First-principles data

1. PbAu₂O₄ (lead gold oxide) (space group I4₁/a, #88): PBE atomic volume 15 Å^3/atom
2. ScRe₂O₆ (scandium rhenium oxide) (space group P4₂/mnm, #136): r2SCAN atomic volume 11 Å^3/atom
3. perovskite-type HoRh₃B: PBE atomic volume 15 Å^3/atom; vs experiment: volume 14.30 Å³/atom (diffraction)
4. Tl2CdSiTe4 (space group I-42m): r²SCAN+rVV10 atomic volume 31 Å^3/atom
5. 1T-niobium diselenide: vdW-DF-cx atomic volume 21 Å^3/atom; vs experiment: NbSe2 (P-6m2): volume 21.56 Å³/atom (diffraction)
6. MgV(BO₃)₂ (space group R3̄, #148): r²SCAN+U atomic volume 9 Å^3/atom
7. orthorhombic CrVO4 (space group Cmcm): PBE atomic volume 12 Å^3/atom; vs experiment: volume 11.38 Å³/atom (diffraction)
8. BaCa3Se4 (space group Pm-3m): r2SCAN atomic volume 29 Å^3/atom
9. Y₂PtI₂ (yttrium platinum iodide) (space group P3̄m1, #164): r²SCAN+rVV10 atomic volume 31 Å^3/atom
10. AlSi₂P₅ (space group P2₁, #4): r2SCAN atomic volume 17 Å^3/atom
11. Ba₂GeH₄ (space group Fmm2, #42): HSE06 atomic volume 19 Å^3/atom
12. K2CoAlO4 (space group C2): r²SCAN+U atomic volume 15 Å^3/atom
13. Ag₂YScO₄ (silver yttrium scandium oxide) (space group C2/m, #12): PBE atomic volume 15 Å^3/atom
14. Na₂Mg₂Si₂O₇ (space group C2, #5): r2SCAN atomic volume 13 Å^3/atom
15. TiIrP (titanium iridium phosphide) (space group F4̄3m, #216): r2SCAN atomic volume 16 Å^3/atom
16. half-Heusler GdNiSb: r2SCAN atomic volume 22 Å^3/atom
17. Na₂Ta₄W₅H₁₁ (sodium tantalum tungsten hydride) (space group I4mm, #107): r2SCAN atomic volume 11 Å^3/atom
18. HgIr₂O₄ (mercury iridium oxide) (space group Fd3̄m, #227): r2SCAN atomic volume 13 Å^3/atom
19. Pt₂ThO₄ (platinum thorium oxide) (space group I4₁/a, #88): r²SCAN+rVV10 atomic volume 13 Å^3/atom
20. Sr4Ti2Ge3O10 (space group C2/m): r2SCAN atomic volume 13 Å^3/atom
21. o-lithium manganese(III) oxide: r²SCANh atomic volume 9 Å^3/atom; vs experiment: volume 9.24 Å³/atom (diffraction)
22. CuScS₂ (copper scandium sulfide) (space group R3̄m, #166): r²SCAN+rVV10 atomic volume 21 Å^3/atom; vs experiment: CuScS2 (P3m1): volume 18.40 Å³/atom (diffraction)
23. CsPb₆ intermetallic (space group Fm3̄, #202): PBE atomic volume 53 Å^3/atom
24. TlCa(NO₂)₃ (space group Cm, #8): HSE06 atomic volume 16 Å^3/atom
25. Li₂Fe₂(PO₄)(P₂O₇) (space group Cm, #8): PBE+U atomic volume 11 Å^3/atom
26. FeNbCl₈ (iron niobium chloride) (space group Cmcm, #63): r²SCAN+U+rVV10 atomic volume 27 Å^3/atom
27. Ca₃CdPb₂ intermetallic (space group P4/nmm, #129): r2SCAN atomic volume 29 Å^3/atom
28. MnCrF₅ (manganese chromium fluoride) (space group C2/c, #15): r2SCAN atomic volume 13 Å^3/atom; vs experiment: volume 12.86 Å³/atom (diffraction)
29. Sr3Co2O5 (space group C2/m): r²SCAN+U atomic volume 16 Å^3/atom
30. Rb₂CuInI₆ (rubidium copper indium iodide) (space group R3, #146): r²SCAN+rVV10 atomic volume 40 Å^3/atom
31. P2O3 (space group I213): PBE atomic volume 26 Å^3/atom; vs experiment: P2O3 (P21/m): volume 16.60 Å³/atom (diffraction)
32. Ti4VOs2Cu (space group P4/mmm): r2SCAN atomic volume 15 Å^3/atom